First-principles data

Q: What does vdW-DF2 give for β-barium orthotitanate?
A: The cell length a is 6.308 Å, the b-axis lattice constant is 7.839 Å, the lattice constant c is 12.146 Å and the angle between the a and c axes is 117.57 degrees.

Q: What does revPBE+D3 give for Li$_3$NiCoMnO$_6$ (C2)?
A: The cell length a is 4.939 Å, the b-axis lattice constant is 8.577 Å, the lattice constant c is 4.962 Å and the angle between the a and c axes is 109.51 degrees.

Q: What does HSEsol give for rock-salt cobalt monoxide (remark: without LO-TO splitting)?
A: The ω$_{max}$(Γ) is 367 1/cm.
Experimentally, it has a highest zone-centre phonon of 336 cm⁻¹ (at room temperature, by infrared reflectivity, on a single crystal).

Task: estimate the r2SCAN-L result for ytterbium dialuminide (YbAl$_2$) (Fd$\bar{3}$m).
Answer: heat of formation -0.48 eV atom⁻¹

Task: estimate the LAK result for chalcopyrite ZGP.
Answer: aggregate shear modulus 53.1 GPa, isotropic Young's modulus 130 GPa, isotropic transverse contraction ratio 0.222, elastic constant C$_{11}$ 126 GPa, elastic constant C$_{12}$ 55.3 GPa and elastic constant C$_{13}$ 52.7 GPa

Task: estimate the revPBE+D3 result for siderite (ferrous carbonate) (remark: D3 may have made this false).
Answer: heat of formation -1.19 eV atom⁻¹
Experiment gives it a formation enthalpy of -178.7 kcal/mol (siderite, 298 K).

Task: estimate the r2SCAN result for rubidium hexafluorozirconate (Rb$_2$ZrF$_6$) (P$\bar{3}$m1).
Answer: heat of formation -3.68 eV atom⁻¹

Task: estimate the PET-OMat (a learned potential that was trained on PBE), at its own relaxed structure and not DFT's result for tetragonal Nb$_5$Ge$_3$.
Answer: heat of formation -0.48 eV atom⁻¹